Simulation summary

HSE06 hybrid DFT predicts that In6AlSb7 in R3m has a calculated minimum direct band gap of 0.516 eV.
HSE06 hybrid DFT gives SrB2SiS6 in P1 a calculated minimum direct band gap of 3.830 eV and a m_h* (harmonic average over directions) of 1.557 m₀.
DD-PBE0 predicts that Na3LiO2 in P-4m2 has a calculated minimum direct band gap of 5.275 eV.
HSE06 hybrid DFT predicts that chalcostibite CuSbS2 has a calculated minimum direct band gap of 1.605 eV. As measured, CuSbS2 (Pnma) has a smallest direct gap of 1.45 eV (powder, diffuse reflectance).
DFT (PBEsol) predicts that AlBP2 in P3m1 (at p = 6 GPa) (remark: doubtful: the gap is so narrow that the bands may be crossed or inverted) has a calculated minimum direct band gap of 1.339 eV.
LAK gives ScWN3 in Pm (in the YWN3 lattice) a calculated minimum direct band gap of 0.952 eV.
HSE06 hybrid DFT predicts that Al5PSb4 in R3m has a calculated minimum direct band gap of 0.918 eV.
r²SCANh gives Mg2CdZnSe4 in P-4m2 (+2% biaxial strain in the (110) plane) a calculated minimum direct band gap of 2.632 eV.
HSE06 hybrid DFT gives CsMg2Cd2As3 in Pmmm a calculated minimum direct band gap of 1.346 eV.
DFT-LDA gives ordered AlP0.25As0.75 in I-42m a calculated minimum direct band gap of 1.314 eV.
HISS gives Cs2GeCl5I in I4mm (+1.5% biaxial strain in the (110) plane, other dimensions held) a calculated minimum direct band gap of 2.642 eV.
M06-SX predicts that AuAlSe2 in R-3m has a calculated minimum direct band gap of 3.024 eV and a m_h* (harmonic average over directions) of 0.472 m₀.
HISS predicts that Sr2CN2F2 in P-3m1 (+1% [1-100] uniaxial strain, lateral dimensions fixed) has a calculated minimum direct band gap of 5.534 eV, a strain energy of 0.520 meV/atom and an applied uniaxial stress (σ > 0 for tension) of 0.990 GPa.
r2SCAN meta-GGA predicts that RhPSe in P213 (at p = 10 GPa) has a calculated minimum direct band gap of 1.776 eV.
TPSS gives Cd3MgS3Te in P3m1 a calculated minimum direct band gap of 0.361 eV.
GW (G0W0 from r²SCAN) predicts that B2NAs in P-4m2 has a calculated minimum direct band gap of 0.875 eV.
TASK predicts that Ga2Al3P3As2 in R3m has a calculated minimum direct band gap of 2.393 eV.
rVV10 predicts that orthorhombic SiS2 (ε_[100] = +1.5%, uniaxial) (remark: doubtful: it relaxed to a cell whose proportions differ from the given one's by over 8%) has a calculated minimum direct band gap of 2.752 eV.
r2SCAN meta-GGA gives LiNbO3 in P-1 a calculated minimum direct band gap of 4.138 eV. Measurements on LiNbO3 (R3c) find a smallest direct gap of 3.8 eV (single crystal, optical absorption).
mTASK predicts that HgCdSTe in R3m (remark: doubtful: the gap is so narrow that the bands may be crossed or inverted) has a calculated minimum direct band gap of 0.071 eV.
DD-r²SCANH predicts that SiCN2 in Pmn21 (+2% biaxial strain in the (001) plane) has a calculated minimum direct band gap of 3.776 eV.
LAK gives ScNaSSe in R3m (in the ScAgSSe lattice) a calculated minimum direct band gap of 2.822 eV.
SCAN0 predicts that Mg2CdI6 in C2/m has a calculated minimum direct band gap of 4.652 eV.
WC predicts that CsBe4P3 in P4/mmm has a calculated minimum direct band gap of 0.782 eV.